When Ta2MoAlN2 (P4/nmm) is calculated with PBEsol, the lowest ω_opt(Γ) (< 0 if imaginary) is 68.32 1/cm, the phonon resistivity ρph perpendicular to c at T = 300 K is 15.20 μΩ-cm, the phonon-limited electrical resistivity ρc at 300 K is 320.1 μΩ-cm, the λ is 0.478 and the mean free path of electrons at 300 K is 9.692 nm. We ran PBEsol on Cu2In (Cmcm) and found that its lowest ω_opt(Γ) (< 0 if imaginary) is 84.14 1/cm. We ran HSE06 on Rh2CuGe (Fm-3m) and found that its lowest ω_opt(Γ) (< 0 if imaginary) is 191.5 1/cm. When B19 TiPt (Pmma) is calculated with PET-OMat-S (machine-learned potential), the lowest ω_opt(Γ) (< 0 if imaginary) is 65.26 1/cm. When InRhPdZn (F-43m) is calculated with WC, the lowest ω_opt(Γ) (< 0 if imaginary) is 140.3 1/cm. When vacancy-ordered double perovskite Rb2SnCl6 is calculated with LDA, the lowest ω_opt(Γ) (< 0 if imaginary) is 27.71 1/cm, the average ε∞ is 3.243, the n∞ (orientational average) is 1.801 and the double refraction (ne − no) is 0.000. Experiment gives Rb2SnCl6 (Fm-3m) a refractive index of 1.665 (powder, at 589 nm, grain immersion in white light). We ran r2SCAN on HgZnSe2 (Cm) (at 1 GPa) and found that its lowest ω_opt(Γ) (< 0 if imaginary) is 17.18 1/cm. We ran r2SCAN on GeSi9C2 (Pmm2) and found that its lowest ω_opt(Γ) (< 0 if imaginary) is 89.41 1/cm. We ran r2SCAN+D3(BJ) on Cs6OTe2 (P-3m1) and found that its lowest ω_opt(Γ) (< 0 if imaginary) is 22.83 1/cm, its average ε∞ is 4.090, its n∞ (orientational average) is 2.022 and its double refraction (ne − no) is 0.009. We ran PBEsol on RbMgSbBr6 (P312) and found that its lowest ω_opt(Γ) (< 0 if imaginary) is 24.88 1/cm, its average ε∞ is 3.549, its n∞ (orientational average) is 1.884 and its double refraction (ne − no) is -0.224. We ran SevenNet-l3i5 (machine-learned potential) on MgGeZn3O5 (Imm2) and found that its lowest ω_opt(Γ) (< 0 if imaginary) is -162.6 1/cm. When MgCN2 (R-3m) (at 16 GPa) is calculated with PBEsol, the lowest ω_opt(Γ) (< 0 if imaginary) is 305.4 1/cm. We ran PET-OMat-S (machine-learned potential) on SrCa2Si (P4/mmm) and found that its lowest ω_opt(Γ) (< 0 if imaginary) is 58.46 1/cm. We ran PBEsol on SrHfSi2O7 (Cmcm) and found that its lowest ω_opt(Γ) (< 0 if imaginary) is 55.02 1/cm, its average ε∞ is 3.227 and its n∞ (orientational average) is 1.796. We ran PET-OMat-S (machine-learned potential) on Lu2Ti2O7 (C2/m) (uniaxial [001] strain of -3%) and found that its lowest ω_opt(Γ) (< 0 if imaginary) is 102.2 1/cm. We ran PBEsol on RuAsTe (P21/c) and found that its lowest ω_opt(Γ) (< 0 if imaginary) is 96.24 1/cm.